First-principles data

BeZnSi₂P₄ [I-4]; the RPA on formation and cohesion (on r2SCAN's orbitals); energy of formation from the elements within the RPA -0.44 eV per atom; cohesive energy in the random-phase approximation 3.76 eV per atom
ReRh₂Pt₂ intermetallic [I4/mmm], (001) face; r²SCAN; specific surface energy 1.92 J m⁻²
BaZnGe [P63/mmc]; r²SCAN; cell volume per atom 27.6 Å3/atom [observed: volume = 27.68 Å³/atom (diffraction)]
MgAl₂GeN₄ [I-42m]; QSGW with the vertex; QP energy gap at the vertex-corrected QSGW level 5.92 eV; minimum vertical gap E_g,dir at the vertex-corrected QSGW level 5.92 eV
Ti₄TaRe intermetallic [P4/mmm]; r²SCAN; net spin moment 0.00 μB per atom
Zr₂MoIn intermetallic [Fm-3m]; r²SCAN; incompressibility 134 GPa
bismuth indium oxide (BiInO₄) [P2/c], (111) face; r2SCAN+rVV10; specific surface energy 1.17 J m⁻²
Fe₈Ga intermetallic [R-3]; r²SCAN; shear modulus 75 GPa; Young's modulus 196 GPa
HfTi2C3 [Immm]; r²SCAN; net spin moment 0.00 μB per atom
copper iron oxide (Cu₅FeO₈) [P-1]; r2SCAN+U; shear modulus 39 GPa; Young's modulus 104 GPa
Mg3MnTe4 [P-4m2]; r²SCAN; shear strain at peak stress 35 %; τ_ideal on (001) along [100] 4.51 GPa
PtSi3P2 [P1], (102) surface; r²SCAN (remark: may be polar); specific surface energy 1.33 J m⁻²
Ga₄SiO₈ [C2/m]; HSE06; calculated band gap 4.60 eV
potassium strontium chloride (KSrCl₃) [R-3]; diffusion Monte Carlo on cohesion (with LDA's fixed nodes, against r2SCAN+rVV10); DMC correction to the cohesive energy -0.09 eV per atom
MnIr₂Al₄ intermetallic [R-3m]; r²SCAN; μ_0M (r2SCAN) 0.38 T; self-consistent r2SCAN anisotropy field -21.6 T; upper bound on (BH)_max from self-consistent r2SCAN 0 kJ/m³; self-consistent r2SCAN magnetic hardness parameter 0.00
lanthanum copper oxide (LaCu₇O₁₂) [Im-3]; r2SCAN+U; formation energy per atom -0.98 eV per atom